* ordered Na0.5Li0.5MoO2 (C2/m, No. 12), -1.6% biaxial strain in the (100) plane: PBEsol average volume per atom 9.6 Å^3/atom
* ordered W0.5Mo0.5S1.5Se0.5 (P3m1, No. 156), -3.6% uniaxial strain along [0001]: GFN1-xTB (tight binding) average volume per atom 17.2 Å^3/atom
* GdYO2 (R3m, No. 160), -1% biaxial strain in the (0001) plane: MACE-MPA-0 (machine-learned potential) average volume per atom 19.0 Å^3/atom
* ZnIn2SnO6 (R-3, No. 148): SevenNet-l3i5 (machine-learned potential) average volume per atom 12.9 Å^3/atom
* ordered Hf0.25Ti0.75N (Cmmm, No. 65), +2% biaxial strain in the (100) plane: r2SCAN unit-cell parameter a 6.027 Å, lattice parameter b 8.813 Å, lattice parameter c 3.124 Å, density ρ 7.569 g/cm^3, average nearest-neighbour interatomic distance 2.165 Å, shortest bond length from Ti to its first coordination sphere 2.149 Å
* LaFeO3 (lanthanum ferrite) (R-3c, No. 167), started as R-3c: PBE+rVV10L (remark: doubtful: it includes the strain energy of another functional's geometry) E_form -2.48 eV atom⁻¹ [experimental value: LaFeO3 (Pnma): formation enthalpy -1374 kJ/mol (298 K)]
* ordered AlSe0.5S0.5 (R3m, No. 160), R3m order with 33% unlike pairs: r2SCAN+D3(BJ) computed energy gap 1.57 eV
* ordered In0.5Sc0.5N (P3m1, No. 156): PBEsol average volume per atom 14.8 Å^3/atom
* RhAgSi2 (Pmn21, No. 31), at 6 GPa: PBE density of states within about 0.2 eV of the Fermi energy 0.317 states/eV per atom
* AuNiSn2 (P3m1, No. 156): PET-OMat-S (machine-learned potential) (remark: without LO-TO splitting) highest phonon wavenumber at q = 0 (without LO–TO splitting) 251 1/cm
* GdPt4In (F-43m, No. 216): rSCAN density of states within about 0.2 eV of the Fermi energy 0.517 states/eV per atom, spin polarization P close to the Fermi level 6.20 %, maximum local spin moment 6.784 μ_B
* HfSnS4 (P-3m1, No. 164): HSE06@PBE computed energy gap 1.81 eV
* Pb2TiSnO6 (Pmm2, No. 25), +1% uniaxial strain along [100]: PBE distance from Pb to its farthest first-shell neighbor 2.906 Å, average lateral strain -0.562 %
* SnGe2SiO8 (Cmm2): r2SCAN average volume per atom 9.6 Å^3/atom
* Al3GaO6 (R3), at 4 GPa: PBEsol static dielectric constant ε_0 10.9
* ordered AlSe0.625S0.375 (Pm, No. 6), +0.8% biaxial strain in the (001) plane: optB88-vdW computed energy gap 1.22 eV